With DFT (PBEsol), we obtain for Ag3AuTeSe (space group R3) (-1.6% biaxial strain in the (0001) plane) a wavenumber of the lowest-lying optical phonon at the Brillouin zone centre (negative if imaginary) of 54.13 cm^-1. As measured, Ca3SiO (Imma) has a band gap of 0.87 eV (powder, diffuse reflectance). Calculations on Ca3SiO (space group Imma) with HSE06 hybrid DFT yield a computed E_g^dir of 0.589 eV. Calculations on InGa2S2 (space group R3m) with DFT (PBEsol) yield a wavenumber of the lowest-lying optical phonon at the Brillouin zone centre (negative if imaginary) of 78.53 cm^-1. With rSCAN, we obtain for RuAl2 (space group Cmcm) (remark: doubtful: it includes the strain energy of another functional's geometry) an E − E(I4/mmm) of 64.52 meV atom⁻¹. With OFR2, we obtain for NiPtCuAl (space group Pmmm) (remark: doubtful) a Fermi velocity averaged over the Fermi surface of 4.302 10⁵ m/s. Calculations on pyrite-type palladium diselenide ((001) in-plane biaxial strain of +1.5%) with DFT (PBEsol) (remark: doubtful: the k-mesh, or the interpolation on it, may be too coarse) yield a shortest bond length from Se to its first coordination sphere of 2.451 Å. With SOGGA, we obtain for Al₂TeSe₄ (space group I4/m) (under uniaxial strain of -2% in the [110] direction) a cell volume per atom of 23.9 Å^3/atom. Calculations on BaTeSe₂ (space group P4mm) with HSE06 hybrid DFT yield a computed E_g of 0.00 eV. With HSE06+D3(BJ), we obtain for Hf₃S₂Se₂Te₂ (space group P3m1) a compression modulus of 40 GPa. With SOGGA, we obtain for HfZrS₄ (space group C2/c) (remark: doubtful: it includes the strain energy of another functional's geometry) a formation enthalpy of -1.56 eV/atom. Calculations on Be₂ZnSSe₂ (space group Cmc2₁) with PBE0 (remark: without LO-TO splitting) yield a highest optical phonon frequency at Γ of 542 cm^-1. Calculations on Sr₃CaRh₆Mg₂ (space group R3m) with PET-OMat-S (machine-learned potential) yield a G_VRH of 29.42 GPa, a Young's modulus (Voigt–Reuss–Hill average) of 78.42 GPa, a highest Γ-point phonon frequency of the simulation cell of 300.5 cm^-1, an enthalpy of mixing ΔH_mix from the R3̄m end members Ca₂Rh₃Mg and Sr₂Rh₃Mg of 4.374 meV atom⁻¹, a Poisson's ratio ν_H in the Hill approximation of 0.333 and a polycrystalline longitudinal elastic wave velocity v_l of 4.207 km s⁻¹.